First-principles data

Q: What does r2SCANh give for zinc silicate phase II?
A: The volume per atom is 11.2 A^3/atom.
Experimentally, Zn2SiO4 (R-3) has a volume of 12.46 Å³/atom (diffraction).

Task: estimate the r2SCAN+rVV10 result for La3Ni4Al7 (C2/m).
Answer: volume per atom 18.1 A^3/atom

Task: estimate the DFT (r2SCAN) result for the indium iridium oxide InIrO4 (Cmmm).
Answer: volume per atom 11.9 A^3/atom

Q: What does r2SCAN+rVV10 give for intermetallic ZrGa3 (Pm-3m)?
A: The volume per atom is 16.9 A^3/atom.
In the lab, ZrGa3 (I4/mmm) shows a volume of 17.21 Å³/atom (diffraction).